DFT results

| Formula | Symmetry | System | Method | Result | measured |
|---|---|---|---|---|---|
| Cs₃Hg₆Bi | R3m | - | r2SCAN+rVV10 | magnetic moment 0.00 μB per atom | - |
| titanium trialuminide | I4/mmm | - | DFT-r2SCAN | rms electron velocity at the Fermi level 4.74 10⁵ m/s; plasma frequency for light polarized along a 3.77 eV; ωp (E ∥ b) 3.77 eV; c-axis plasma energy ħω_p 2.26 eV | - |
| Nb₂Se | P4/nmm | spin-restricted | r2SCAN+D4 | cell volume per atom 19.2 Å³ per atom | Nb2Se (C2/m): volume 18.51 Å³/atom (diffraction) |
| Mg3BN3 | P4/mmm | interstitial P | the study of a defect (r2SCAN, against HSE06's band edges, with one trapped carrier's self-interaction removed) | formation energy of the defect with the Fermi level at mid-gap, under growth conditions that favour it 5.04 eV; midgap interstitial formation energy E_form relative to the elemental phase 3.75 eV | - |
| (110)-oriented CaGd₂BeO₅ surface | Pna2₁ | slab: large | learned potential, on a structure that it relaxed and DFT didn't | MLIP adsorption energy of OH at the MLIP-relaxed geometry, without DFT relaxation -0.11 eV | - |
| (100)-oriented AgHg₂BS₄ surface | Pmn2₁ | - | DFT-r2SCAN | E_surf 0.21 J m⁻² | - |
| Ca₂Hg₇ | P3̄m1 | - | DFT-r2SCAN | E_f -0.36 eV per atom | - |
| Ca2Ge7O16 | P-4b2 | Na on Ca's site | r2SCAN, against HSE06's band edges | acceptor transition level relative to the valence band maximum 1.46 eV; ionization energy of the deepest defect level, measured from the nearer band edge 1.46 eV | - |
| RbY3O5 | Pnma | - | DFT-r2SCAN | cell volume per atom 17.1 Å³ per atom | - |
| tetragonal rutile stannic oxide | - | - | the study of doping limits (r2SCAN, against HSE06's band edges) | p-type pinning energy relative to the VBM 0.58 eV; n-type doping limit (E_CBM − EF) -2.52 eV | - |
| FeIr₄ | I4/m | - | DFT-r2SCAN | cell volume per atom 13.9 Å³ per atom | - |
| (0001)-oriented Li₂Cd₂O₃ surface | R3̄m | - | DFT-r2SCAN | ionization energy 3.93 eV | - |